Sr₃MnN₃ in Cmcm, No. 63, neutral vacancy on the Sr sublattice (VSr) (site 2 of 2), calculated in a cell of 28 atoms by r²SCAN+rVV10 => net spin moment of the cell 0.001 μB, largest spin moment on one atom 1.430 μB
Cd₄STe₃ in Pmm2, No. 25, Bi dopant on a Te site (BiTe) (site 2 of 2), 1 of 12 replaced by LDA (remark: doubtful: it includes the strain energy of another functional's geometry) => substitution energy 1.76 eV
TiVO₄ in Pmma, No. 51 by BEEF-vdW (remark: doubtful: it includes the strain energy of another functional's geometry) => formation energy -2.70 eV/atom
KCrSeTe in R3m, No. 160 by TM => computed widest gap near the Fermi level 0.727 eV, computed gap between filled and empty levels 0.727 eV
RbNa₂TaSe₄ in I4̄2m, No. 121 by HSE06 => lattice constant a 7.569 Å, lattice constant c 9.069 Å, density 4.016 g/cm³, mean distance to the nearest neighbour 2.683 Å, shortest distance between two atoms 2.400 Å
BiIn₃Te₆, neutral vacancy on the Te sublattice (VTe) (site 4 of 6) in a sheet, calculated in a cell of 40 atoms by PBEsol (remark: doubtful) => work function 4.79 eV
TiRh₂Sn in I4/mmm, No. 139 by r2SCAN => density of states within about 0.2 eV of the Fermi level 0.507 states/eV per atom, mean Fermi velocity 2.494 10⁵ m/s
L12 Au₃Cu, Fe dopant on a Cu site (FeCu), 1 of 8 replaced by HISS => density of states within about 0.4 eV of the Fermi level 0.290 states/eV per atom, spin polarisation near the Fermi level -20.91 %, net spin moment of the cell 3.484 μB, largest spin moment on one atom 3.674 μB
LaPt3B in P4mm, Au substituting for Pt (9-fold site), 16.7% Au by r2SCAN => density of states within about 0.4 eV of the Fermi level 0.394 states/eV per atom
MgSc2Fe in P4/mmm, (110) surface, 11.0 Å film by r²SCAN+rVV10 => work function 3.78 eV
In₃AsSb₂ in Cm, No. 8, neutral Sb self-interstitial (Sbᵢ), calculated in a cell of 24 atoms by PBEsol => density of states within about 0.4 eV of the Fermi level 0.392 states/eV per atom
WTi₇Si₅Ge₃ in Pm, No. 6, neutral vacancy on the Ge sublattice (VGe) (next to 2 Ge, 2 Si, 7 Ti and 1 W), relative to the pure elements, supercell of 32 atoms by LDA (remark: doubtful: it includes the strain energy of another functional's geometry) => formation energy 2.19 eV
Ba₂P₇Br in P2₁/m, No. 11, neutral P self-interstitial (Pᵢ), relative to the pure elements, supercell of 40 atoms by r2SCAN => formation energy 1.99 eV
ZrInAl2 in I-4m2, (100) surface, 6.0 Å film by PBEsol => work function 4.21 eV
Sc2Rh5ZnB2 in P4/mbm, neutral Rh-on-Zn antisite, 40-atom cell by r²SCAN+SOC => density of states within about 0.4 eV of the Fermi level 0.446 states/eV per atom
MnNi3Zn2 in P-3m1, (10-10) surface, 3.5 Å film by PBEsol => net magnetic moment 0.78 μB/atom
AgZn₄ in C2/m, No. 12, (0 0 1) face, film thickness 5.5 Å by HSE06 (remark: doubtful) => density of states within about 0.2 eV of the Fermi level 0.325 states/eV per atom
Sc4SbBi3 in P2/c by PET-MAD-S 1.6 (machine-learned potential) => formation energy -0.92 eV/atom
Rh₃Ni in Pmmm, No. 47, (1 1 0) face, film thickness 10.8 Å by PET-OMat-S (machine-learned potential) => surface energy 1.96 J/m2
Lu₂SiO₅ in P2₁/c, No. 14, H dopant on an O site (HO) (site 2 of 5), 1 of 20 replaced by r2SCAN => substitution energy 6.90 eV
Sr2P in Fd-3m, (001) surface, 12.5 Å film by PBEsol => work function 2.71 eV
YNiAl₄Ge₂ in R3̄m, No. 166, (112̄0) face, film thickness 10.2 Å by BEEF-vdW => work function 4.29 eV
Mg4In3 in P63/m, Si substituting for In, 16.7% Si by WC => density of states within about 0.4 eV of the Fermi level 0.427 states/eV per atom
Pd₂ZnIn in P4/mmm, No. 123, Hg dopant on an In site (HgIn), 1 of 8 replaced by BEEF-vdW (remark: doubtful: it includes the strain energy of another functional's geometry) => substitution energy 0.73 eV
Sc₄TiN₅ in I4/mmm, No. 139, (1 1 0) face, film thickness 4.4 Å by r2SCAN => mean distance to the nearest neighbour 2.100 Å, distance between the film's outermost nuclei 2.179 Å, shortest distance between two atoms 1.959 Å
CrS2 in R3m by HSE06+D3 => computed smallest direct gap 1.482 eV, hole mass (harmonic mean over directions) 1.484 m_e
LaYO₄ in Cm, No. 8, (0 1 0) face, film thickness 4.0 Å by r2SCAN => surface energy 1.03 J/m2
Mg₃PdIn in C2/m, No. 12, (1 0 0) face, film thickness 10.2 Å by r2SCAN (remark: doubtful) => density of states within about 0.2 eV of the Fermi level 0.351 states/eV per atom
HfGe₄SiN₈ in R3m, No. 160, neutral vacancy on the Ge sublattice (VGe) (4-fold site), relative to the pure elements, supercell of 28 atoms by r2SCAN (remark: doubtful: it includes the strain energy of another functional's geometry) => formation energy 8.41 eV
Hf3Te in P1 by WC => density of states within about 0.4 eV of the Fermi level 0.685 states/eV per atom
CaPSe₃ in P2₁/c, No. 14 by PBEsol => volume 24.0 Å³/atom; vs observed: volume 24.90 Å³/atom (diffraction)
InGa₃Se₄ in P2/m, No. 10 by PBEsol+D3(BJ) => hole mass (harmonic mean over directions) 0.254 m_e